[MS0] Bi4Sb2S2Te7 (space group P1), Cd substituting for Bi (site 3 of 4), 1 in 8: calculated max. energy gap near E_F = 0.416 eV, calculated HOMO-LUMO energy gap ΔE_HL = 0.000 eV
[TM] F5 H4 K1 (space group C2/c), Tl_K center, 1-in-4 replacement: calculated max. energy gap near E_F = 5.887 eV, calculated HOMO-LUMO energy gap ΔE_HL = 5.887 eV
[r2SCAN+rVV10] Hf1 S6 Sn2, Bi_Sn center in a sheet, 1-in-8 replacement: calculated max. energy gap near E_F = 0.791 eV, calculated HOMO-LUMO energy gap ΔE_HL = 0.000 eV
[hybrid DFT (HSE06)] SrSiO3 (space group Pm-3m), Nb substituting for Si, 25% Nb (remark: doubtful: the run may have ended in a false, metastable or unconverged electronic or spin state): calculated max. energy gap near E_F = 3.190 eV, calculated HOMO-LUMO energy gap ΔE_HL = 0.315 eV
[HSE06+D3(BJ)] S8 Sn3 Zr1 (space group P3m1), Nb_Sn center (site 1 of 3), 1-in-9 replacement (remark: doubtful): calculated max. energy gap near E_F = 0.450 eV, total magnetic moment per cell = 0.500 Bohr magnetons, maximum local spin moment = 0.274 Bohr magnetons
[hybrid DFT (HSE06)] Pb5 S3 Se3 Sn1 (space group Pm): calculated max. energy gap near E_F = 0.585 eV, calculated HOMO-LUMO energy gap ΔE_HL = 0.585 eV
[hybrid DFT (HSE06)] ordered In₀.₇₅Al₀.₂₅P₀.₇₅Sb₀.₂₅ (space group Cm), Hᵢ⁰ center, supercell of 32 atoms: calculated max. energy gap near E_F = 0.901 eV, calculated HOMO-LUMO energy gap ΔE_HL = 0.000 eV
[DFT-LDA] ullmannite-type IrSbSe, Fe_Ir center, 1-in-8 replacement (remark: doubtful): calculated max. energy gap near E_F = 0.448 eV
[PBEsol+D3(BJ)] Mg6Cd9Bi2Se13 (space group Cm), middle pair: calculated max. energy gap near E_F = 0.333 eV, calculated HOMO-LUMO energy gap ΔE_HL = 0.333 eV
[HLE16] Ag2 S2 Sr1 (space group I4₁/amd), V_Ag⁰ center, supercell of 30 atoms: calculated max. energy gap near E_F = 2.602 eV, calculated HOMO-LUMO energy gap ΔE_HL = 0.000 eV
[DD-r2SCANH] delafossite AgAlO₂ (space group R3̄m), Cr_Ag center, doped with 25% chromium: calculated max. energy gap near E_F = 1.105 eV, calculated HOMO-LUMO energy gap ΔE_HL = 1.105 eV, total magnetic moment per cell = 5 Bohr magnetons, maximum local spin moment = 3.542 Bohr magnetons [observed: undoped AgAlO2 (R-3m): optical gap 3.6 eV (powder, diffuse reflectance)]
[HISS] B-type Sc₂O₃: calculated max. energy gap near E_F = 6.131 eV, calculated HOMO-LUMO energy gap ΔE_HL = 6.131 eV [observed: Sc2O3 (Ia-3): band gap 5.7 eV]
[DFT (r2SCAN)] wolframite InNbO₄, Ag_In center, doped with 12.5% silver (remark: doubtful: the cells may differ in a second way, such as a distortion that only some of them made, so their differences needn't come from the stated change): calculated max. energy gap near E_F = 2.583 eV, calculated HOMO-LUMO energy gap ΔE_HL = 0.716 eV
[DFT-LDA] Ag3 Br6 Rb1 (space group P1): calculated max. energy gap near E_F = 1.523 eV, calculated HOMO-LUMO energy gap ΔE_HL = 0.000 eV
[hybrid DFT (HSE06)] Cl3 N1 Y2 (space group Pbcn), V_Cl⁰ center (3-fold site), supercell of 24 atoms: calculated max. energy gap near E_F = 3.072 eV, calculated HOMO-LUMO energy gap ΔE_HL = 0.913 eV, total magnetic moment per cell = 1 Bohr magnetons, maximum local spin moment = 0.072 Bohr magnetons
[hybrid DFT (HSE06)] Al1 As3 Ga1 In1 (space group P3m1), Sn_As center (next to 1 Al and 3 Ga), 1-in-12 replacement: calculated max. energy gap near E_F = 0.625 eV, calculated HOMO-LUMO energy gap ΔE_HL = 0.000 eV
[HISS] Cd1 Cl6 Na2 Pb1 (space group R3), Ag_Na center (site 1 of 2), 1-in-8 replacement: calculated max. energy gap near E_F = 4.966 eV, calculated HOMO-LUMO energy gap ΔE_HL = 4.966 eV
[hybrid DFT (HSE06)] O5 Ta2 (space group Cmmm), Er_Ta center, 1-in-12 replacement (remark: doubtful): calculated max. energy gap near E_F = 2.757 eV [observed: undoped O5 Ta2 (phase not stated): band gap 4.1 eV (approximate value)]
[DFT (r2SCAN)] Al1 H6 I1 O4 (space group C2/c), Te_I center, 1-in-4 replacement: calculated max. energy gap near E_F = 3.062 eV, calculated HOMO-LUMO energy gap ΔE_HL = 0.802 eV
[DD-RSH-CAM] M-type LuTaO₄, In_Lu center, 1-in-4 replacement: calculated max. energy gap near E_F = 6.392 eV, calculated HOMO-LUMO energy gap ΔE_HL = 6.392 eV
[hybrid DFT (HSE06)] ordered In₀.₂Al₀.₈P₀.₂As₀.₈ (space group Cm), Se_P center, 1-in-5 replacement: calculated max. energy gap near E_F = 1.942 eV, calculated HOMO-LUMO energy gap ΔE_HL = 0.000 eV
[r2SCAN+D3(BJ)] Li2BaSiSSe3 (space group Cm), As substituting for S, 1 in 8: calculated max. energy gap near E_F = 1.654 eV, calculated HOMO-LUMO energy gap ΔE_HL = 0.435 eV
[HSE06+D3(BJ)] ordered InSe₀.₅S₀.₅ (space group P2/m), P_S center, 1-in-8 replacement: calculated max. energy gap near E_F = 0.673 eV, calculated HOMO-LUMO energy gap ΔE_HL = 0.000 eV
[DFT (r2SCAN)] Au1 Cs2 F6 Na1 (space group I4/mmm), O_F center (6-fold site), 1-in-18 replacement: calculated max. energy gap near E_F = 2.851 eV, calculated HOMO-LUMO energy gap ΔE_HL = 1.194 eV